## NaLuO<sub>2</sub>(001) surface (I4<sub>1</sub>/amd, #141), 7.5 Å thick film
HSE results
conduction band minimum below the vacuum level: 1.35 eV

## Hg<sub>2</sub>Mg<sub>3</sub>ZnSe<sub>6</sub> (P1, #1)
GGA-PBEsol results
m<sub>e</sub>*: 0.10 m0

## Zr<sub>3</sub>SnC<sub>4</sub> (P-43m, #215)
PET-OMAD-S (machine-learned potential) results
bulk modulus B<sub>0</sub>: 143 GPa

## SiGe2N4 (P21/m), Sb substituting for Si, 1 in 4
HSE03 results
remark: doubtful
total spin magnetic moment of the cell: 0.000 μB
highest spin magnetic moment among all atomic sites: 0.000 μB

## ordered Sn<sub>0.2</sub>Si<sub>0.8</sub>C (I-4m2, #119), point defect Si<sub>C</sub> (q = 0) (site 1 of 3), 50-atom supercell, elemental reference states
GGA-PBE results
formation energy: 3.16 eV

## InGaAlP3 (Imm2), (010) surface, 6.0 Å film
HSE06@PBE results
conduction band minimum below the vacuum level: 4.66 eV

## alpha-quartz GeO2 (P3121), (0001) surface, 9.4 Å film
PET-OMAD-S (machine-learned potential) results
E<sub>surf</sub>: 1.00 J/m2

## BiSbSeTe<sub>2</sub>, sheet
GGA-PBEsol results
remark: doubtful
IP: 5.22 eV

## LiAlS<sub>2</sub> (C2, #5)
PBE+D3(BJ) results
calculated band gap: 2.49 eV

## LaSbO<sub>4</sub> (Cmc2<sub>1</sub>, #36)
r²SCAN results
remark: doubtful
hole effective mass (harmonic mean over directions): 1.962 m0

## TiMoS<sub>2</sub>Se<sub>2</sub> (P3m1, #156), point defect Se<sub>S</sub> (q = 0) (site 4 of 4), 36-atom supercell, elemental reference states
LDA results
remark: doubtful: it includes the strain energy of another functional's geometry
formation energy: 0.61 eV

## ordered Sb<sub>2</sub>Se<sub>1.5</sub>S<sub>0.5</sub>Te (Pm, #6)
PBE+D3(BJ) results
volume per atom: 27.5 A^3/atom

## Ta<sub>2</sub>O<sub>5</sub>(010) surface (Cmmm, #65), 19.7 Å thick film
GGA-PBEsol results
IP: 5.67 eV

## cubic CdS(110) surface (F-43m, #216), 6.2 Å thick film
PW91 results
IP: 5.89 eV
observed: CdS (phase not stated): ionisation energy = 6.7 eV (single crystal, (110) face, 1x1 surface)

## TiWN(11-20) surface (P3m1, #156), 4.5 Å thick film
GGA-PBE results
E<sub>surf</sub>: 2.60 J/m2

## GaAlN2 (Pmn21), (100) surface, 9.5 Å film
HSE06@PBE results
conduction band minimum below the vacuum level: 3.20 eV

## Zr<sub>2</sub>Ta<sub>3</sub>(0001) surface (R-3m, #166), 9.8 Å thick film
SevenNet-0 (machine-learned potential) results
E<sub>surf</sub>: 1.81 J/m2

## ordered Cd<sub>0.5</sub>Zn<sub>0.5</sub>O (P3m1, #156), point defect Zn<sub>Cd</sub> (q = 0), 36-atom supercell, elemental reference states
LDA results
remark: doubtful: it includes the strain energy of another functional's geometry
formation energy: -1.04 eV

## MoSSe (P-6m2, #187)
GGA-PBE results
calculated widest gap in the density of states around E<sub>F</sub>: 0.403 eV
calculated HOMO-LUMO energy gap ΔE<sub>HL</sub>: 0.403 eV
observed: MoSSe (P3m1): optical gap = 1.78 eV (film, 1 layer, 0 K, photoluminescence of the neutral exciton)

## Ni3Cd2Sn2 (C2/m), (001) surface, 4.9 Å film
optB88-vdW results
calculated band gap: 0.00 eV

## LiNbO3-type LiTaO<sub>3</sub>
SevenNet-0 (machine-learned potential) results
volume per atom: 10.9 A^3/atom
observed: volume = 10.57 Å³/atom (293 K, diffraction)

## Te<sub>2</sub>Se (C2, #5)
PBE+D3(BJ) results
max. Γ phonon freq. (computed cell): 168.2 cm^-1
ΔH<sub>mix</sub> from the P3121 end members Te and Se: -22.56 meV/atom

## Co<sub>4</sub>NiSi<sub>10</sub> (C2/m, #12), point defect Ga<sub>Si</sub> (site 4 of 5), 1 of 30 replaced
LDA results
remark: doubtful: it includes the strain energy of another functional's geometry
energy of substitution: 0.37 eV

## Tl (P63/mmc), (0001) surface, 5.6 Å film
GGA-PBE results
average distance from each atom to its closest neighbor: 3.573 Å
film thickness (nucleus to nucleus): 2.899 Å
minimum nearest-neighbour distance: 3.573 Å